La<sub>2</sub>AsTe (P6<sub>3</sub>/mmc, No. 194) was studied in GGA-PBEsol, where its volume equals 30.9 Å³ per atom.
Within r²SCAN, Ag<sub>3</sub>NbO<sub>4</sub> (I-42m, No. 121) is found to have a volume of 16.3 Å³ per atom.
RhPdAs (P-62m, No. 189) was studied in r²SCAN, where its volume equals 14.9 Å³ per atom.
Within r²SCAN, La<sub>3</sub>Ni<sub>2</sub>Sn<sub>7</sub> (Cmmm, No. 65) is found to have a volume of 24.8 Å³ per atom.
Within LDA, C<sub>6</sub>H<sub>12</sub>O<sub>6</sub>Re<sub>2</sub>S<sub>2</sub> (P-1, No. 2) (under an applied pressure of 4 GPa) is found to have a volume of 8.9 Å³ per atom. In experiments on C6H12O6Re2S2 (P-1) at ambient pressure, the volume is 11.32 Å³/atom (173 K, diffraction).
InScZnO4 (R3m) (-2% biaxial strain in the (0001) plane) was studied in PET-OMAD-S (machine-learned potential), where its volume equals 12.2 Å³ per atom.
Mg<sub>2</sub>Sc<sub>2</sub>Pd<sub>3</sub>Pt<sub>9</sub> (Cm, No. 8) (Cm-type order, 42% pairs of dissimilar atoms) was studied in r²SCAN, where its volume equals 15.4 Å³ per atom.
ordered Sr<sub>0.5</sub>Ca<sub>0.5</sub>F<sub>2</sub> (Cmcm, No. 63) was studied in GGA-PBEsol, where its volume equals 17.6 Å³ per atom.